First-principles data

| crystal | space group | system | measured | functional | remark | result |
|---|---|---|---|---|---|---|
| CSe2 | Cmce, No. 64 | external pressure of 3 GPa | - | PET-OMAD-S+D3(BJ) (machine-learned potential) | doubtful: it relaxed to a cell whose proportions differ from the given one's by over 8% | volume 20.6 Å³/atom |
| Nb-Rh-Sn compound NbRhSn | F-43m, No. 216 | uniaxial strain ∥ [111]: +1.5%, transverse dimensions constant | - | DFT-PBEsol | - | calculated direct band gap 0.854 eV |
| RuPtAl2 | Pmmm | - | - | DFT (LDA) | - | calculated band-gap energy 0.00 eV |
| Cd3GeI8 | R-3m | +1% biaxial strain in the (0001) plane | - | DFT (LDA) | without LO-TO splitting | highest optical phonon frequency at Γ 155 cm^-1 |
| Ta-W-Ru compound Ta4WRu3 | P4/mmm, No. 123 | - | - | hybrid DFT (HSE06) | - | calculated band-gap energy 0.00 eV |
| sodium aluminum selenide (NaAlSe2) | C2/c, No. 15 | - | - | BLYP | - | volume 28.8 Å³/atom |
| In4GaPAs4 | Imm2, No. 44 | - | - | DFT (LDA) | - | calculated band-gap energy 0.00 eV |
| PdAu | R-3m | - | - | HISS | - | calculated band-gap energy 0.00 eV |
| NaPtPS4 | I4/mcm, No. 140 | - | - | DFT-PBEsol | - | relative permittivity ε_r (electronic contribution, averaged over directions) 5.619; directionally averaged long-wavelength refractive index 2.370 |
| alpha-As2Se3 | - | uniaxial strain ∥ [001]: -3% | unstrained As2Se3 (P21/c): volume 25.62 Å³/atom (diffraction) | DFT (LDA) | doubtful: it relaxed to a cell whose proportions differ from the given one's by over 8% | volume 22.8 Å³/atom |
| Mo-Cu-Ni compound MoCu2Ni | P4/mmm, No. 123 | lattice fixed to that of MoRu2Ni | - | DFT (r2SCAN) | - | average nearest-neighbor distance 2.637 Å; mean distance between the copper site and the 12 closest atoms 2.655 Å |
| Ta3Cr | P4/mmm | on the lattice of Ta3W | - | DFT-PBEsol | - | mean density of states in a window of roughly ±0.2 eV centred on E_F 1.359 states/eV per atom; average Fermi velocity 4.427 10⁵ m/s; maximum local spin moment 0.000 μ_B |